Calculated properties

## FePdSb₄ (P2₁/c, monoclinic)
DFT-PBEsol results
DOS within ~0.4 eV of EF: 0.662 states/eV per atom

## cadmium oxide, (101) surface slab, about 10 Å thick, with Mg for the outermost Cd
HLE17 results
calculated electronic band gap: 1.96 eV

## delafossite CuO₂Sc (R3̄m, rhombohedral)
PBEsol+SOC results
calculated maximum bandgap in the neighbourhood of the Fermi energy: 2.217 eV
calculated energy gap between occupied and unoccupied states: 2.217 eV
experiment: optical gap = 3.88 eV (3-layer polytype, powder, UV-vis absorption spectra)

## Ca₂Pd₉Sb₄ (P3̄m1, trigonal), neutral Pd self-interstitial (Pdᵢ), 45-atom cell, from the pure elements
DFT-HSE06 results
remark: doubtful: it includes the strain energy of another functional's geometry
formation enthalpy: -0.56 eV

## shandite Ni₃Pb₂S₂, substitutional Zn on the Ni site (ZnNi), 1 in 12
DFT-r2SCAN results
unit cell dimension a: 5.680 Å
c-axis length: 13.66 Å
average nearest-neighbor distance at the 2-coordinate dopant site: 2.239 Å
relative change in volume per atom: 1.905 %

## Co4InO8 (F-43m), (001) surface, 4.1 Å film
PET-OMat-S (machine-learned potential) results
surface energy per unit area: 0.63 J m-2

## B₄HfTa (P6/mmm, hexagonal), neutral Hf antisite on the Ta site (HfTa), 54-atom cell
DFT-PBEsol results
DOS within ~0.4 eV of EF: 0.204 states/eV per atom

## Pb₃SSe₂ (P2₁/m, monoclinic)
HSEsol results
calculated minimum vertical band gap: 0.729 eV

## (100)-oriented Mo₃V₃W₂ surface (Immm, orthorhombic), 4.6 Å film
DFT-HSE06 results
DOS within ~0.2 eV of EF: 0.821 states/eV per atom

## CuNi₂Ti (Pmmn, orthorhombic)
DFT-r2SCAN results
heat of formation: -0.33 eV per atom

## N₂Sc₃Sn₂Zr (P3m1, trigonal), substitutional Nb on the Zr site (NbZr), 1 in 4
DFT-HSE06 results
substitution energy E_sub: 1.06 eV

## (100)-oriented Ir₅V surface (Cmmm, orthorhombic), 3.8 Å film
r2SCAN+SOC results
DOS within ~0.2 eV of EF: 1.476 states/eV per atom

## CoNi2Au3Sn6 (C2/m)
r2SCAN+rVV10 results
remark: doubtful: it includes the strain energy of another functional's geometry
heat of formation: -0.17 eV per atom

## As₂BaHf (R3̄m, rhombohedral)
DFT-PBEsol results
DOS within ~0.4 eV of EF: 0.218 states/eV per atom

## CuNi (R3̄m, rhombohedral), neutral H at an interstitial site (Hᵢ), 36-atom cell
DFT-r2SCAN results
greatest distance moved by any host atom: 0.042 Å

## AuCu₃In₄Zr₄ (P4̄3m, cubic)
DFT-PBEsol results
volume per atom: 20.0 Å³ per atom

## (010)-oriented Au₂Ca₂GaMg₃ surface (Cm, monoclinic), 4.4 Å film
DFT-r2SCAN results
surface energy per unit area: 0.90 J m-2

## AlB2-type yttrium diboride
LDA (VWN) results
DOS within ~0.4 eV of EF: 0.345 states/eV per atom

## ruthenium dioxide (C2/m, monoclinic)
DFT-r2SCAN results
unit cell dimension a: 13.93 Å
b: 3.094 Å
c-axis length: 4.647 Å
density: 6.633 g/cc
average nearest-neighbour interatomic distance: 1.935 Å
interaxial angle β in the conventional cell: 93.74 deg
experiment: RuO2 (tetragonal, P42/mnm): density = 6.97 g/cm³ (relative density)

## Ta2NbMo5 (I4/mmm), (100) surface, 6.7 Å film
DFT-r2SCAN results
workfunction: 4.70 eV

## Hf₄InN₃ (P6₃/mmc, hexagonal), substitutional C on the N site (CN) (site 2 of 2), 1 in 18
DFT-r2SCAN results
DOS within ~0.4 eV of EF: 0.221 states/eV per atom

## CrNiP₂Sr (I4̄m2, tetragonal), neutral vacancy on the Sr sublattice (VSr), 25-atom cell
OFR2 results
DOS within ~0.4 eV of EF: 0.464 states/eV per atom
spin polarization P close to the Fermi level: 2.87 %
total spin moment ms of the cell: 6.964 Bohr magnetons
largest single-site spin moment (m_max): 1.755 Bohr magnetons

## Rh2WO6 (P42/mnm), (001) surface, 18.0 Å film
DFT-HSE06 results
calculated minimum vertical band gap: 0.814 eV

## Al₃Pd₅ (Pbam, orthorhombic)
mBEEF results
DOS within ~0.4 eV of EF: 0.321 states/eV per atom

## Ti2NAs (P63/mmc), neutral N vacancy, 32-atom cell, from the pure elements
DFT-r2SCAN results
formation enthalpy: 4.57 eV

## YCu4As2 (P42/mnm), (100) surface, 7.3 Å film
DFT-r2SCAN results
surface energy per unit area: 1.09 J m-2

## CsHSe, (100) surface slab, about 10 Å thick (on the ordered crystal's own axes), with Tl for the outermost Cs
DFT-HSE06 results
calculated electronic band gap: 2.87 eV

## (010)-oriented AsSeY surface (Pnma, orthorhombic), 5.8 Å film
vdW-DF results
workfunction: 4.61 eV

## BaAgSF (P4/nmm), (100) surface, 8.4 Å film
HISS results
calculated minimum vertical band gap: 2.764 eV

## Mg₂Rh (P6̄2m, hexagonal), substitutional In on the Mg site (InMg) (12-fold site), 1 in 18
DFT-r2SCAN results
substitution energy E_sub: -0.18 eV

## CoO₂Pt (R3̄m, rhombohedral), substitutional Ag on the Pt site (AgPt), 1 in 7
DFT-r2SCAN results
remark: doubtful: the average over energy may be far from the value at the Fermi level itself, and can even change the other way
DOS within ~0.4 eV of EF: 0.146 states/eV per atom

## Ga₃In₅S₂Se₆ (P3m1, trigonal)
r2SCAN+rVV10 results
heat of formation: -0.67 eV per atom